PtGe2 (space group I4/mmm, No. 139) by DFT-r2SCAN (remark: doubtful: it includes the strain energy of another functional's geometry) -> energy per atom referenced to the Pnnm structure 459.4 meV per atom
Cd5ZnS5Se (space group P2, No. 3), +3% strain along the [001] axis, no transverse cell relaxation by DFT (LDA) -> effective mass of electrons 0.09 m₀
AlGa2PAs2 (space group Imm2, No. 44) by DFT-PBEsol (remark: without LO-TO splitting) -> highest optical phonon frequency at Γ 423 cm^-1
In6Ga2Se5S3 (space group Pm, No. 6), under biaxial strain of -2.4% in the (001) plane, other dimensions fixed by PBE+D3(BJ) -> calculated smallest direct gap 0.932 eV
Ga3AlO6 (space group Cm), -0.5% biaxial strain in the (100) plane by GLLB-SC (remark: doubtful) -> hole effective mass mh* harmonically averaged over directions 4.012 m₀
Hg4Zn4S3Te5 (space group P3m1, No. 156) by PET-MAD-S 1.6+D3(BJ) (machine-learned potential) -> volume per atom 27.8 Å³/atom
gamma-CuBr (space group F-43m, No. 216), I-4m2 symmetry prior to optimization by GFN1-xTB (tight binding) -> volume per atom 24.5 Å³/atom [expt.: volume 23.09 Å³/atom (diffraction)]
Co (space group Cmcm, No. 63) by DFT-PBE (remark: doubtful: it includes the strain energy of another functional's geometry) -> energy per atom referenced to the I4/mmm structure 175.4 meV per atom
C11b Hf2Cu, -0.8% biaxial strain parallel to (001) by DFT-r2SCAN (remark: without LO-TO splitting) -> highest optical phonon frequency at Γ 163 cm^-1
orthorhombic NiGe, +1% biaxial strain parallel to (001) by PET-MAD-S 1.6 (machine-learned potential) -> strain energy 1.606 meV per atom, average in-plane normal stress (+ tensile, − compressive) 1.905 GPa
ordered Ta0.5Nb0.5P (space group Imm2, No. 44) by DFT-r2SCAN -> formation energy -1.04 eV atom⁻¹
Ge5Si (space group Imm2, No. 44), uniaxial strain ε = -3% along [100] by DFT (LDA) (remark: without LO-TO splitting) -> highest optical phonon frequency at Γ 405 cm^-1